Task: estimate the DFT (PBE) result for Ba2MgIrO6 in Fm-3m (remark: not the ground state).
Answer: cell volume per atom 13.7 A^3/atom

Task: estimate the DFT (PBEsol) result for NbW3CN3 in P3m1.
Answer: cell volume per atom 10.3 A^3/atom

Task: estimate the PET-OMat-S (machine-learned potential) result for monoclinic Co-Ni-Al compound CoNiAl in Cm (+2% biaxial strain in the (001) plane).
Answer: cell volume per atom 11.8 A^3/atom

Task: estimate the DFT (PBEsol) result for PbSi6C7 in R3m.
Answer: cell volume per atom 11.3 A^3/atom

Task: estimate the r2SCAN+D3(BJ) result for W2SSe3 in Pmn21.
Answer: cell volume per atom 19.9 A^3/atom

Task: estimate the DFT (PBEsol) result for tetragonal Eu$_2$SeTe in P4/mmm.
Answer: cell volume per atom 29.6 A^3/atom

Task: estimate the PBE+U result for Sr2Sn2VO6 in Cmce.
Answer: cell volume per atom 16.2 A^3/atom

Task: estimate the MACE-MPA-0 (machine-learned potential) result for rock-salt ZrC in Fm-3m.
Answer: cell volume per atom 13.2 A^3/atom
Experiment gives it a volume of 12.98 Å³/atom (298 K, diffraction).

Task: estimate the DFT (PBE) result for orthorhombic niobium nitride Nb$_8$N$_5$ in Cmmm.
Answer: cell volume per atom 12.8 A^3/atom

Q: What does r2SCAN meta-GGA give for BeTiCTe in I212121?
A: The cell volume per atom is 18.1 A^3/atom.

Task: estimate the MACE-MPA-0 (machine-learned potential) result for Na6S5O in P3.
Answer: cell volume per atom 22.7 A^3/atom

Q: What does PET-MAD-S 1.6 (machine-learned potential) give for tetragonal InBP$_2$ in P$\bar{4}$m2?
A: The cell volume per atom is 17.8 A^3/atom.

Q: What does DFT (PBEsol) give for cubic Ag-Cu-Co-Sn compound AgCuCoSn in F$\bar{4}$3m?
A: The cell volume per atom is 14.7 A^3/atom.

Task: estimate the PET-MAD-S 1.6+D3(BJ) (machine-learned potential) result for orthorhombic calcium magnesium fluoride Ca$_3$MgF$_8$ in Cmmm (-2% biaxial strain in the (010) plane).
Answer: cell volume per atom 12.1 A^3/atom

Task: estimate the CHGNet 0.3.0 (machine-learned potential) result for cubic C in Fd$\bar{3}$m (+1% biaxial strain in the (001) plane).
Answer: cell volume per atom 5.8 A^3/atom
When unstrained C (Fd-3m) is measured, the volume is 5.67 Å³/atom (293 K, diffraction).

Q: What does PET-MAD-S 1.6+D3(BJ) (machine-learned potential) give for AgInSeS in I212121 (+1% biaxial strain in the (010) plane)?
A: The cell volume per atom is 25.8 A^3/atom.

Q: What does DFT (PBE) give for LiPd2Tl in I4/mmm?
A: The cell volume per atom is 16.6 A^3/atom.

Q: What does DFT (PBEsol) give for tetragonal NiCaGeH in P4/nmm (+0.5% biaxial strain in the (100) plane)?
A: The cell volume per atom is 14.8 A^3/atom.
When unstrained NiCaGeH (P4/nmm) is measured, the volume is 15.52 Å³/atom (diffraction).

Task: estimate the SevenNet-l3i5 (machine-learned potential) result for Na4MgTe2Cl2 in I4/mmm (-1.5% uniaxial strain along [110]).
Answer: cell volume per atom 25.9 A^3/atom

Task: estimate the DFT (PBE) result for Ni in Fm-3m.
Answer: cell volume per atom 11.0 A^3/atom
When it is measured, the volume is 10.94 Å³/atom (diffraction).

Q: What does revPBE give for monoclinic Ta-Nb-Mo compound TaNbMo$_2$ in P2/m?
A: The cell volume per atom is 17.1 A^3/atom.

Q: What does revPBE give for InAlAsSb in R3m?
A: The cell volume per atom is 30.3 A^3/atom.

Task: estimate the DFT (PBEsol) result for rhombohedral Ir-Co compound IrCo in R$\bar{3}$m.
Answer: cell volume per atom 12.5 A^3/atom

Q: What does DFT-LDA give for TlSbPF in R3m (+0.75% uniaxial strain along [1-100]) (remark: doubtful: it relaxed to a cell whose proportions differ from the given one's by over 8%)?
A: The cell volume per atom is 21.5 A^3/atom.

Task: estimate the DFT (PBEsol) result for MoRe2O9 in P4/mmm (-2% biaxial strain in the (100) plane).
Answer: cell volume per atom 12.9 A^3/atom

Q: What does SevenNet-l3i5 (machine-learned potential) give for trigonal Sn$_2$CGe in P3m1?
A: The cell volume per atom is 22.6 A^3/atom.

Q: What does DFT (PBEsol) give for tetragonal silver lithium selenide AgLiSe in P4/mmm?
A: The cell volume per atom is 23.0 A^3/atom.

Task: estimate the PET-MAD-S 1.6 (machine-learned potential) result for the aluminum antimonide AlSb.
Answer: cell volume per atom 29.6 A^3/atom
In the lab, it shows a volume of 28.86 Å³/atom (diffraction).

Task: estimate the PBE+D3(BJ) result for rhombohedral tungsten molybdenum sulfide WMoS$_4$ in R3m.
Answer: cell volume per atom 17.3 A^3/atom

Task: estimate the r2SCAN meta-GGA result for orthorhombic titanium cobalt palladium germanide Ti$_3$CoPd$_2$Ge$_3$ in Amm2 (-1% uniaxial strain along [001]).
Answer: cell volume per atom 14.8 A^3/atom

Task: estimate the DFT (PBE) result for orthorhombic tungsten iridium oxide WIrO$_4$ in Pmmm.
Answer: cell volume per atom 11.3 A^3/atom

Q: What does DFT-LDA give for tetragonal tungsten chromium oxide WCrO$_6$ in P4/mmm (at 3 GPa)?
A: The cell volume per atom is 12.4 A^3/atom.